DFT results

Formula & Space group & System & Functional & Remark & Result & expt. \\
\hline
CuInSSe & Cc & - & DFT-LDA & - & formation energy per atom -0.48 eV atom⁻¹ & - \\
cubic TiNbVW & F$\bar{4}$3m & - & mBEEF & - & volume 15.5 Å³ per atom & - \\
tetragonal ordered Al$_{0.5}$Ga$_{0.5}$P & P$\bar{4}$m2 & 1 + 1 superlattice & GFN1-xTB (tight binding) & - & volume 21.9 Å³ per atom & - \\
CaBiO3 & R3 & - & HSE06 hybrid DFT & - & calculated E$_{gap}$ 3.08 eV & - \\
monoclinic dialuminum triselenide & Cc & +2% biaxial strain in the (001) plane & HISS & - & calculated E$_{gap}$ 3.42 eV & unstrained Al2Se3 (Cc): band gap 3.1 eV \\
TiSi3C4 & R3m & - & optB88-vdW & - & calculated E$_{gap}$ 1.21 eV & - \\
cubic K$_{3}$TeH & Pm$\bar{3}$m & - & PET-OMat-S+D3(BJ) (machine-learned potential) & - & formation energy per atom -0.77 eV atom⁻¹ & - \\
tetragonal B$_{2}$PAs & P$\bar{4}$m2 & at 16 GPa & r2SCAN meta-GGA & without LO-TO splitting & highest Γ-point phonon frequency 837 cm^-1 & - \\
trigonal ordered Ga$_{0.5}$Al$_{0.5}$As & P3m1 & +1% biaxial strain in the (0001) plane & SCAN & - & total energy per atom referenced to zero strain 2.445 meV atom⁻¹; average in-plane stress (tensile positive) 1.727 GPa & - \\
LuZr3 & P-6m2 & - & PET-OMat-S (machine-learned potential) & - & formation energy per atom 0.03 eV atom⁻¹ & - \\
Ba2SeF2 & I4/mmm & - & PET-MAD-S 1.6+D3(BJ) (machine-learned potential) & - & G$_{VRH}$ 23.79 GPa; isotropic Young's modulus in the Voigt–Reuss–Hill (VRH) scheme 61.15 GPa; c$_{11}$ 100.0 GPa; c$_{12}$ 13.95 GPa; c$_{13}$ 26.65 GPa; c$_{33}$ 92.05 GPa & - \\
orthorhombic cadmium hafnate & Cmcm & - & DFT (PBEsol) & without LO-TO splitting & highest Γ-point phonon frequency 678 cm^-1 & - \\